DFT results

Crystal; Symmetry; Case; Theory; Remark; Result; experiment
Cd6S5Se; R3m; at 0.5 GPa; BLYP+D3(BJ); -; directionally averaged hole effective mass (harmonic mean) 0.377 m0; -
AuBSe2; No. 122; -; HSE06; -; average volume per atom 18.8 A^3/atom; -
C5H4N2Se2; No. 11; (010) plane strained biaxially by +2%; PET-MAD-S 1.6+D3(BJ) (machine-learned potential); -; average volume per atom 12.3 A^3/atom; -
zircon-type lutetium orthovanadate; -; -0.5% [110] uniaxial strain; PBEsol; -; effective mass of electrons 1.09 m0; -
C11b Cr2Al; -; 2 GPa; HSEsol; -; average volume per atom 11.8 A^3/atom; -
HfSn3S6Se2; No. 156; -; PET-OMAD-S+D3(BJ) (machine-learned potential); -; lowest Γ-point phonon frequency excluding acoustic modes (imaginary reported as negative) 20.39 cm^-1; -
ordered RbPbP0.5As0.5; No. 156; -; HSE06; -; computed bandgap energy 0.79 eV; -
TiNbNiSi3; Amm2; -; PBEsol; -; average volume per atom 13.8 A^3/atom; -
ScCoGa5; P4/mmm; -; PBEsol; -; formation energy per atom -0.50 eV atom⁻¹; -
La2HfRh4Ge3; P-4m2; -; r2SCAN-L; doubtful: it includes the strain energy of another functional's geometry; formation energy per atom -0.90 eV atom⁻¹; -
Ge4SiC3; No. 25; -; r2SCAN+rVV10; -; "lattice parameter a 3.367 Å; b-axis length 6.944 Å; length of lattice vector c 5.957 Å; ρ_calc 4.229 g/cc; mean nearest-neighbour (NN) spacing 1.911 Å; shortest Si nearest-neighbour distance 1.925 Å"; -
intermetallic CrRh2; No. 139; -; HSE06; -; bulk modulus B0 289 GPa; -
MgS; F-43m; -; RPA@r2SCAN; -; formation energy per atom -1.78 eV atom⁻¹; MgS (niningerite, Fm-3m): formation enthalpy -348 kJ/mol, or -1.8 eV/atom (298.15 K)
intermetallic MnFe4Ni3; No. 5; -; MEAM (force field); without LO-TO splitting; highest optical phonon frequency at Γ 265 cm^-1; -
Sc2Pt8P (scandium platinum phosphide); No. 123; 3 GPa; r2SCAN; -; "lattice parameter a 3.942 Å; length of lattice vector c 10.95 Å; ρ_calc 16.41 g/cc; mean nearest-neighbour (NN) spacing 2.630 Å; shortest Sc nearest-neighbour distance 2.788 Å; maximum first-shell bond length around scandium 2.832 Å"; -
AlN; F-43m; at 12 GPa; LAK; -; computed direct band gap 5.774 eV; AlN (F-43m): smallest direct gap 5.93 eV (film, spectroscopic ellipsometry)
TiTaNbN3; P3m1; -; LDA; -; density of states N(E) averaged over approximately EF ± 0.2 eV 0.443 states/eV per atom; -
VCd3; Pm-3m; -1.5% uniaxial strain along [110]; r2SCAN; not the ground state; "density of states N(E) averaged over approximately EF ± 0.2 eV 0.637 states/eV per atom; avg. Fermi velocity vF 4.872 10⁵ m/s; degree of spin polarisation around EF 23.96 %; maximum atom-resolved spin moment 2.705 μB; elastic strain energy 0.789 meV atom⁻¹; tension-positive uniaxial stress -1.125 GPa"; -
intermetallic CoNiAl; No. 156; -; PBEsol+DMFT; -; computed bandgap energy 0.00 eV; -
CrMo2O8; P-3m1; -; r2SCAN+rVV10+SOC; -; computed bandgap energy 0.00 eV; -
Mg5FeS6 (magnesium iron sulfide); No. 12; -; r2SCAN; -; "ρ_calc 2.969 g/cc; mean nearest-neighbour (NN) spacing 2.564 Å; lattice parameter a 6.327 Å; b-axis length 10.96 Å; length of lattice vector c 6.327 Å; β (conventional cell) 109.5 deg"; -
CaSnBi2O8 (calcium tin bismuth oxide); No. 71; -; PBEsol; -; energy difference ΔE with respect to the Cmmm ordered configuration 44.63 meV atom⁻¹; -
TiSiC2; No. 186; sheared by +2.4% between the [0001] and [11-20] axes; PBEsol; -; "elastic strain energy 1.109 meV atom⁻¹; τ 1.276 GPa"; -
ordered Ti2NiSi1.5Ge0.5; No. 38; -; HSE06; -; average volume per atom 13.9 A^3/atom; -
intermetallic IrRu7; No. 225; in the IrCo7 lattice; r2SCAN; -; computed bandgap energy 0.00 eV; -
intermetallic CrRhGa; No. 156; -; PBEsol; doubtful; "stiffness matrix element C13 116.5 GPa; stiffness matrix element C33 306.7 GPa; stiffness matrix element C44 59.05 GPa; maximum atom-resolved spin moment 2.325 μB; polycrystalline Poisson's ratio ν (Hill average) 0.334; longitudinal sound speed in the polycrystalline material 5.378 km/s"; -
antiperovskite Ba3SnO; No. 221; (110) plane strained biaxially by +2.4%; LDA; -; average volume per atom 31.3 A^3/atom; unstrained Ba3SnO (Pm-3m): volume 32.34 Å³/atom (diffraction)
EuNiSi3 (europium nickel silicide); No. 107; -; PBEsol; -; magnetic moment per atom 1.32 μB per atom; -
ordered WVS2.5Te1.5; No. 156; in the W2Mo2S5Te3 lattice; r2SCAN+D3(BJ); -; "mean nearest-neighbour (NN) spacing 2.463 Å; mean distance d_avg of the 6 nearest atoms from the V site 2.510 Å"; -
ordered Cs0.25Rb0.25K0.5Cl; No. 10; -; PET-MAD-S 1.6 (machine-learned potential); -; bulk modulus B0 16 GPa; -
intermetallic ScAuIn; No. 189; -; HSE06; -; average volume per atom 20.4 A^3/atom; -
intermetallic UV2; No. 227; -; PBEsol; -; "ρ_calc 12.11 g/cc; mean nearest-neighbour (NN) spacing 2.691 Å; lattice parameter a 7.198 Å; avg. 1NN shell distance (V site) 2.733 Å"; -